We ran r²SCAN on monoclinic LiCl3·2H2O (No. 10) and found that its electronic permittivity is 2.95.
When orthorhombic K2HgTiO4 (No. 38) is calculated with r²SCAN, the electronic permittivity is 4.21, the lowest optical vibration at Γ is 89 cm⁻¹, the highest vibration at Γ, with the longitudinal shift is 777 cm⁻¹ and the mean frequency of the polar vibrations is 219 cm⁻¹.
When tetragonal BeMoO4 (No. 82) is calculated with r²SCAN, the electronic permittivity is 2.52, the lowest optical vibration at Γ is 41 cm⁻¹ and the highest vibration at Γ, with the longitudinal shift is 1052 cm⁻¹.
When K4GeSe4 (P-43n) is calculated with r²SCAN, the electronic permittivity is 3.67.
We ran r²SCAN on LaBO3 (Pnma) and found that its electronic permittivity is 3.60.
When delafossite CuGaO2 (R-3m) is calculated with r²SCAN, the electronic permittivity is 5.47, the lowest optical vibration at Γ is 133 cm⁻¹, the highest vibration at Γ, with the longitudinal shift is 755 cm⁻¹ and the mean frequency of the polar vibrations is 405 cm⁻¹.
We ran r²SCAN on hexagonal BaF2 (No. 189) and found that its electronic permittivity is 2.47, its lowest optical vibration at Γ is 47 cm⁻¹, its highest vibration at Γ, with the longitudinal shift is 366 cm⁻¹ and its mean frequency of the polar vibrations is 128 cm⁻¹. As measured, BaF2 (Fm-3m) has an electronic permittivity of 2.12 (295 K, infrared reflectivity).
We ran r²SCAN on orthorhombic TiTaO4I (No. 25) and found that its electronic permittivity is 6.51.
When rhombohedral Li6TeO6 (No. 148) is calculated with r²SCAN, the electronic permittivity is 2.93.
We ran r²SCAN on monoclinic PdTeO3 (No. 12) and found that its electronic permittivity is 5.74.
When trigonal Na3ScBr6 (No. 163) is calculated with r²SCAN, the electronic permittivity is 2.98, the lowest optical vibration is 32 cm⁻¹, the highest vibration at Γ, with the longitudinal shift is 287 cm⁻¹, the largest principal refractive index is 1.74 and the largest principal Born charge of Sc is 3.46 e.
We ran r²SCAN on rhombohedral KSrF3 (No. 161) and found that its electronic permittivity is 1.95, its lowest optical vibration at Γ is 108 cm⁻¹, its highest vibration at Γ, with the longitudinal shift is 401 cm⁻¹ and its mean frequency of the polar vibrations is 165 cm⁻¹.
When monoclinic ScZr2O5Br (No. 11) is calculated with HSE06+D3, the electronic permittivity is 4.24, the lowest optical vibration at Γ is 36 cm⁻¹, the highest vibration at Γ, with the longitudinal shift is 759 cm⁻¹ and the least principal static permittivity is 8.48.
When CsLuO2 (R3m) is calculated with r²SCAN, the electronic permittivity is 3.93, the lowest optical vibration at Γ is 47 cm⁻¹, the highest vibration at Γ, with the longitudinal shift is 485 cm⁻¹, the mean frequency of the polar vibrations is 174 cm⁻¹ and the ions' part of the static permittivity is 13.1.
When tetragonal Li2HgO2 (No. 139) is calculated with r²SCAN, the electronic permittivity is 3.36, the lowest optical vibration at Γ is 158 cm⁻¹ and the highest vibration at Γ, with the longitudinal shift is 763 cm⁻¹.
We ran r²SCAN on double perovskite Ca2MgWO6 and found that its electronic permittivity is 4.08, its lowest optical vibration at Γ is 92 cm⁻¹, its highest vibration at Γ, with the longitudinal shift is 832 cm⁻¹ and its mean frequency of the polar vibrations is 237 cm⁻¹.